Compound & Symmetry & Theory & Bulk modulus [GPa] & experiment \\
\hline
Cs$_{2}$CaH$_{4}$ (cesium calcium hydride) & I4/mmm & r²SCAN+rVV10 & 18 & - \\
intermetallic La$_{5}$RhBi$_{2}$ & Pnma & r²SCAN+rVV10 & 50 & - \\
Ca$_{2}$Co$_{12}$P$_{7}$ (calcium cobalt phosphide) & P$\bar{6}$ & r²SCAN & 183 & - \\
Co$_{23}$Rh$_{24}$PdAs$_{24}$ (cobalt rhodium palladium arsenide) & Pm & r²SCAN & 200 & - \\
YCu$_{5}$Si$_{3}$ (yttrium copper silicide) & Cmcm & r²SCAN & 129 & - \\
Zn$_{2}$GeO$_{4}$ & P4$_{1}$22 & r²SCAN & 187 & Zn2GeO4 (R-3): bulk modulus = 117.8 GPa (powder, 295 K, synchrotron X-ray diffraction in a diamond anvil cell) \\
Hf2ON2 & P1 & r²SCAN & 226 & - \\
intermetallic LuMg$_{2}$Ir & Cmcm & r²SCAN & 81 & - \\
BiAsO$_{4}$ & I4$_{1}$/a & r²SCAN+rVV10 & 149 & - \\
MnGeBr$_{4}$ & C2/m & r²SCAN+U+rVV10 & 21 & - \\
TaW$_{3}$B$_{4}$ (tantalum tungsten boride) & Pmm2 & r²SCAN & 344 & Ta0.25W0.75B (alloy, Cmcm): bulk modulus = 340 GPa (radial X-ray diffraction in a diamond-anvil cell) \\
cubic EuTiO$_{3}$ & - & r²SCAN & 196 & bulk modulus = 180.9 GPa (cubic perovskite, powder, 300 K, high-pressure x-ray diffraction) \\